First-principles data

Q: What does EAM (force field) give for CuPdCoFe (Pmmm, orthorhombic) (under biaxial strain of -1.5% in the (001) plane) (remark: doubtful: it relaxed to a cell whose proportions differ from the given one's by over 8%)?
A: The volume is 12 Å³/atom.

Q: What does r²SCAN give for Cu2Ni (Fm-3m, cubic) (at the lattice parameters of NiPt2)?
A: The largest spin moment on one atom is 0.000 μB.

Q: What does PBE give for artroeite (H2PbAlO2F3) (under biaxial strain of -2.4% in the (001) plane)?
A: The lattice constant a is 4.927 Å, the lattice constant b is 6.318 Å, the lattice constant c is 7.037 Å, the density is 5.364 g/cm³, the mean distance to the nearest neighbour is 1.472 Å and the shortest distance from O to its first shell of neighbours is 0.984 Å.
In the lab, H2PbAlO2F3 (P-1) shows a = 6.27, b = 6.821, c = 5.057 Å (X-ray diffraction, on the paper's own axes). In the lab, unstrained H2PbAlO2F3 (artroeite, P-1) shows a density of 5.47 g/cm³ (single crystal, X-ray cell).

Task: estimate the PET-OMat-S (machine-learned potential) result for NiPdGe (P3m1, trigonal) (remark: without LO-TO splitting).
Answer: highest zone-center phonon frequency 254 cm-1

Q: What does PBEsol give for ordered Ta0.75Nb0.25NO (Cm, monoclinic) (under biaxial strain of -1% in the (100) plane)?
A: The computed smallest direct gap is 2.171 eV.

Task: estimate the HSE06 result for PrLaCl6 (P-6, hexagonal) (+2.4% biaxial strain parallel to (0001), zero out-of-plane strain).
Answer: largest spin moment on one atom 1.906 μB

Q: What does r²SCAN give for ordered CdS0.8Se0.2 (Imm2, orthorhombic)?
A: The hole mass (harmonic mean over directions) is 0.361 m_e.

Q: What does r2SCAN+D3(BJ) give for SiS2-type BeCl2 (under biaxial strain of -2% in the (100) plane)?
A: The computed smallest direct gap is 7.239 eV.

Task: estimate the SevenNet-l3i5 (machine-learned potential) result for KLaZr2O6 (Amm2).
Answer: volume 15 Å³/atom

Task: estimate the WC result for TaTiCSi (R3m, rhombohedral).
Answer: density of states within about 0.2 eV of the Fermi level 0.594 states/eV per atom and mean Fermi velocity 4.365 10⁵ m/s

Q: What does r2SCAN+rVV10 give for GaBAsP (R3m, rhombohedral) (uniaxial strain ε = -0.75% along [1-100])?
A: The energy relative to the unstrained cell is 0.588 meV/atom and the uniaxial stress, positive in tension is -1.483 GPa.

Q: What does PBE give for SnCuAg2 (Pmm2, orthorhombic)?
A: The density of states within about 0.2 eV of the Fermi level is 0.258 states/eV per atom.

Task: estimate the revPBE+D3(BJ) result for ordered Cd0.5Zn0.5Te (R3m, rhombohedral).
Answer: hole mass (harmonic mean over directions) 0.180 m_e

Task: estimate the PBEsol result for SnVS4 (Cmmm, orthorhombic).
Answer: density of states within about 0.2 eV of the Fermi level 0.395 states/eV per atom, spin polarisation near the Fermi level 64.12 % and largest spin moment on one atom 1.099 μB

Q: What does rSCAN give for MoHfCN (P3m1, trigonal)?
A: The formation energy is -0.8 eV/atom.

Task: estimate the LDA result for WTi (Cmmm, orthorhombic).
Answer: lowest optical phonon at the zone centre (negative if imaginary) 163.5 cm⁻¹

Task: estimate the PBE+U result for Ga3Gd5B (P63/mcm, hexagonal).
Answer: net magnetic moment 4.2 μB/atom

Q: What does PBEsol give for HfLi7O6 (R3, rhombohedral)?
A: The volume is 10 Å³/atom.

Q: What does PET-MAD-S 1.6 (machine-learned potential) give for ordered Ta0.5Nb0.5Re (P2/m, monoclinic)?
A: The shear modulus (Hill average) is 79.22 GPa, the Young's modulus (Hill average) is 207.9 GPa, the Poisson's ratio (Hill average) is 0.312, the longitudinal speed of sound in a polycrystal is 4.174 km/s, the transverse speed of sound in a polycrystal is 2.182 km/s and the elastic Debye temperature is 287.6 K.

Q: What does HSE06@PBE give for 2H-SiC (P63mc, hexagonal) (under biaxial strain of +1.5% in the (10-10) plane)?
A: The computed band gap is 3.1 eV.
Experiment gives unstrained SiC (2H, P63mc) a band gap of 3.2 eV.

Q: What does PBE give for Al3YLa2O9 (Cmmm, orthorhombic) (under biaxial strain of +1.6% in the (001) plane)?
A: The computed smallest direct gap is 3.304 eV.

Task: estimate the PBE+D3 result for ordered Ba0.5Ca0.5Mg2P2 (P2/m, monoclinic).
Answer: mean electron effective mass 0.35 m_e

Task: estimate the PBEsol result for BaSnN2C2S2Cl2 (Pm) (+0.8% biaxial strain in the (001) plane) (remark: doubtful).
Answer: hole mass (harmonic mean over directions) 0.990 m_e

Q: What does PBEsol give for a two-dimensional structure of NbTe2?
A: The mean distance to the nearest neighbour is 2.781 Å, the height between the outermost atoms is 3.682 Å, the lattice constant a is 3.611 Å and the mean distance from the Te site to its 3 nearest neighbours is 2.781 Å.

Task: estimate the PET-OMat-S (machine-learned potential) result for BiRbO3 (Pm-3m, cubic).
Answer: volume 16 Å³/atom

Q: What does SCAN give for NbGe3 (Pm-3n, cubic)?
A: The volume is 17 Å³/atom.

Q: What does PBE give for Ga3PAs2 (P3m1, trigonal)?
A: The shear modulus (Hill average) is 44.01 GPa, the Young's modulus (Hill average) is 108.1 GPa, the elastic constant C11 is 131.7 GPa, the elastic constant C12 is 37.07 GPa and the elastic constant C13 is 29.13 GPa.

Task: estimate the MACE-MPA-0 (machine-learned potential) result for ordered YAl0.5Ga0.5O3 (R3, rhombohedral).
Answer: elastic constant C44 80.30 GPa, Poisson's ratio (Hill average) 0.237, longitudinal speed of sound in a polycrystal 6.322 km/s, transverse speed of sound in a polycrystal 3.713 km/s and elastic Debye temperature 551.0 K

Task: estimate the PET-OMat-S (machine-learned potential) result for RuNiCu2 (Cm).
Answer: lowest optical phonon at the zone centre (negative if imaginary) 104.8 cm⁻¹

Task: estimate the PBEsol result for CoNaF3 (Cmcm, orthorhombic).
Answer: net magnetic moment 0.6 μB/atom

Task: estimate the r²SCAN result for Co2Ni (Cm) (+1% uniaxial strain along [001]).
Answer: longest distance from Co to its first shell of neighbours 2.488 Å and mean transverse strain -0.273 %

Task: estimate the PBEsol result for La2SrP2Cl2 (Cc, monoclinic) (under biaxial strain of -1% in the (001) plane).
Answer: longest distance from Cl to its first shell of neighbours 3.831 Å and strain normal to the (001) plane 0.786 %